First-principles data

LiNbO2 [R3m, rhombohedral], (11-20) surface, 8.7 Å thick
functional: HSE06 hybrid DFT
ionization energy: 3.37 eV

ordered MoS1.5Se0.5 [P-6m2, hexagonal], sulfur-site iodine (site 3 of 3), site fraction 1/18
functional: optB86b-vdW
calculated widest gap near the Fermi level: 0.380 eV
calculated gap between filled and empty levels: 0.000 eV
measured: MoS1.5Se0.5 (alloy, P63/mmc): optical gap = 1.79 eV (1 layer, photoluminescence)

In5N2P2Sb [I-4m2, tetragonal]
functional: r2SCAN meta-GGA
density of states within about 0.4 eV of the Fermi level: 0.187 states/eV per atom

hexagonal Ga2S3 [P61, hexagonal], sulfur-site bromine (site 3 of 3), site fraction 1/18
functional: r2SCAN meta-GGA
substitution energy: 1.26 eV

MoSi2-type Au2Al, (1 0 1) surface, 6.2 Å thick
functional: r2SCAN meta-GGA
calculated band gap: 0.00 eV
measured: bulk Au2Al (phase not stated): band gap = 0 eV (metallic, no gap)

4H-NbSe2, selenium-site bismuth (site 4 of 4), site fraction 1/24
functional: r2SCAN+D3(BJ)
lattice constant a: 3.445 Å
lattice constant c: 25.57 Å
mean distance from the doped site to its 3 nearest neighbours: 3.076 Å
change in volume per atom: 0.613 %

In2S3 [Fddd, orthorhombic], (0 1 0) surface, 8.0 Å thick
functional: DFT (PBEsol)
electron affinity: 5.04 eV

MgZn2Se2Te [Imm2, orthorhombic], (1 0 0) surface, 6.2 Å thick
functional: r2SCAN meta-GGA
surface energy: 0.39 J/m2

PdF4 [Cmce, orthorhombic]
functional: HSE06+D3(BJ)
remark: doubtful: it includes the strain energy of another functional's geometry
energy of formation: -1.05 eV/atom

Cu7Zn2 [P-62m]
functional: r2SCAN meta-GGA
calculated band gap: 0.00 eV

N5S5Cl [C2/c], C substituting for N (site 1 of 3), 1 in 20
functional: HSE06+D3(BJ)
remark: doubtful: it includes the strain energy of another functional's geometry
substitution energy: 2.53 eV

Ba2CaBiO6 [R-3]
functional: DFT (PBEsol)
density of states within about 0.2 eV of the Fermi level: 0.868 states/eV per atom